Task: estimate the r2SCAN+D4 result for Eu2W3O12 in C2/c.
Answer: average volume per atom 13.8 A^3/atom
Experiment gives it a volume of 13.89 Å³/atom (diffraction).

Q: What does BLYP give for EuSe$_2$ (europium diselenide) in I4/mcm, No. 140?
A: The Eu spin moment is 6.78 μ_B.

Q: What does rev-vdW-DF2 give for Pd2HfIn in Fm-3m?
A: The cell length a is 6.547 angstrom.
In the lab, it shows a = 6.53 Å (polycrystal, powder XRD).

Task: estimate the DFT-LDA result for wakefieldite (yttrium orthovanadate).
Answer: ΔE$_f$ -3.35 eV/atom

Task: estimate the revPBE result for alpha-lithium oxide.
Answer: polycrystalline shear modulus G 62.7 GPa, aggregate Young's modulus 146 GPa, isotropic Poisson's ratio 0.166, elastic modulus C$_{11}$ 191 GPa, elastic modulus C$_{12}$ 14.0 GPa and elastic modulus C$_{13}$ 14.0 GPa
Experiment gives it a Young's modulus of 140 GPa (ceramic), a C11 of 216 GPa and a C12 of 25 GPa.

Task: estimate the DFT (PBE) result for cubic silver tungstate.
Answer: cell length a 9.483 angstrom
When Ag2WO4 (Fd-3m) is measured, a = 9.335 Å (powder X-ray diffraction).

Task: estimate the HSE06 hybrid DFT result for TlHgCl$_3$ (thallium mercury chloride) in Pnma, No. 62.
Answer: cell length a 9.895 angstrom, cell length b 4.491 angstrom and c-axis lattice parameter 14.244 angstrom
In experiments on it, a = 9.16, b = 4.355, c = 14.04 Å (powder X-ray diffraction, on the paper's own axes).

Q: What does RPA give for hexagonal tantalum diboride (r2SCAN-optimized structure)?
A: The energy of cohesion is 7.08 eV/atom.
Experiment gives it a cohesive energy of 502.9 kcal/mol (derived from the formation enthalpy).

Task: estimate the r2SCAN+D3 result for δ-SnAu.
Answer: ΔE$_f$ -0.13 eV/atom
Experiment gives SnAu (P63/mmc) a formation enthalpy of -30.51 kJ/mol (273 K, liquid-metal solution calorimetry).

Task: estimate the HSE06 hybrid DFT result for tetragonal CsAuI3 perovskite in I4/mmm.
Answer: average volume per atom 44.7 A^3/atom
In experiments on CsAuI3 (I4/mmm), the volume is 41.49 Å³/atom (297 K, diffraction).

Task: estimate the r2SCAN meta-GGA result for hafnium indium carbide MAX phase.
Answer: energy of cohesion 6.55 eV/atom

Task: estimate the GLLB-SC result for zinc-blende ZnSe (r2SCAN-optimized structure).
Answer: theoretical bandgap 2.28 eV
In experiments on it, the band gap is 2.8 eV (0 K).